First-principles data

| crystal | space group | system | theory | remark | result | expt. |
|---|---|---|---|---|---|---|
| ordered Sn0.5Si0.5O2 | #82 | lattice fixed to that of GeSiO4 | PBEsol | - | lowest optical phonon at the zone centre (negative if imaginary) 140.0 cm⁻¹; mean electronic relative permittivity 2.882; long-wavelength refractive index (mean over directions) 1.698; birefringence (extraordinary less ordinary index) 0.018 | - |
| alpha-PtO2 | P-3m1 | +2.4% biaxial strain in the (0001) plane | LDA | - | calculated band gap 1.03 eV | PtO2 (P-3m1): band gap = 1.3 eV (film, optical) |
| Zr2TiMoS8 | #10 | uniaxial [100] strain of -1% | rev-vdW-DF2 | - | density of states within about 0.4 eV of the Fermi level 0.398 states/eV per atom; energy relative to the unstrained cell 0.918 meV/atom; uniaxial stress, positive in tension -1.381 GPa | - |
| InAlO3 | R32 | +2% biaxial strain in the (10-10) plane | rSCAN | - | calculated band gap 3.04 eV | - |
| HfZrTi2Si4 | #47 | at p = 20 GPa | rSCAN | - | calculated band gap 0.00 eV | - |
| WVSe3Te | P3m1 | - | rev-vdW-DF2 | - | density of states within about 0.2 eV of the Fermi level 0.346 states/eV per atom; spin polarisation near the Fermi level -44.84 %; largest spin moment on one atom 0.843 μB | - |
| ordered SnS0.5Se1.5 | #12 | +1% biaxial strain parallel to (100) | PBE+D3(BJ) | - | volume 25.1 Å³ per atom | - |
| TaWS4 | P-3m1 | - | r2SCAN+D3(BJ) | - | lattice constant a 3.245 Å; lattice constant c 24.60 Å; density 7.297 g/cm³; mean distance to the nearest neighbour 2.435 Å | - |
| ZrVW | #74 | -1% biaxial strain parallel to (001) | rev-vdW-DF2 | - | calculated band gap 0.00 eV | - |
| CoNi2Si6 | #71 | at p = 5 GPa | PBEsol | - | density of states within about 0.2 eV of the Fermi level 0.132 states/eV per atom | - |
| ordered Ge0.5Si0.5O2 | #9 | +0.8% biaxial strain parallel to (001) | PBE | doubtful | mean distance to the nearest neighbour 1.663 Å; longest distance from O to its first shell of neighbours 1.772 Å | - |
| W3MoSe6Te2 | #25 | uniaxial [001] strain of +1% | PBEsol | doubtful: the k-points may have missed a band edge, or a crossing of bands | mean electron mass 0.60 electron masses | - |
| W2Re2Se7Te | #6 | - | r2SCAN+D3(BJ) | - | density of states within about 0.4 eV of the Fermi level 0.377 states/eV per atom | - |
| CrMn2Si | #225 | - | r2SCAN | - | density of states within about 0.2 eV of the Fermi level 0.593 states/eV per atom; mean Fermi velocity 2.440 10⁵ m/s | - |
| orthorhombic MgGeN2 | #33 | uniaxial [001] strain of -0.75% | mBJ | - | calculated smallest direct gap 4.294 eV | MgGeN2 (Pna21): band gap = 4.28 eV (film, optical transmittance) |
| RuO4 | C2/c | +0.8% uniaxial strain along [001] | r2SCAN+D3(BJ) | - | mean electron mass 2.41 electron masses | - |
| Ag5CuIn2 | #25 | - | MACE-MPA-0 (machine-learned potential) | without LO-TO splitting | top optical phonon 151 cm⁻¹ | - |
| AlN | Fm-3m | - | LDA | - | energy relative to the wurtzite structure 97.13 meV/atom | - |
| 4H-SiC | #186 | +2.4% biaxial strain parallel to (0001) | LDA | - | calculated band gap 1.99 eV | unstrained SiC (4H, P63mc): band gap = 3.25 eV (298 K) |
| PbMnO2 | #166 | - | PBE | - | energy of formation -1.14 eV per atom | - |
| 2H delafossite AgAlO2 | - | - | PBE | - | mean electronic relative permittivity 5.832; long-wavelength refractive index (mean over directions) 2.415; birefringence (extraordinary less ordinary index) -0.155 | - |
| Nb2O5 | #139 | - | PBE | doubtful | hole mass (harmonic mean over directions) 1.490 m_e | - |
| ordered Sn0.125Si0.875C | #160 | +2% biaxial strain parallel to (0001) | GFN1-xTB (tight binding) | - | hole mass (harmonic mean over directions) 1.098 m_e | - |
| trigonal Se | #154 | -1.6% biaxial strain parallel to (0001) | optB88-vdW | - | calculated smallest direct gap 0.462 eV | unstrained Se (P3221): smallest direct gap = 1.95 eV (at an unstated temperature) |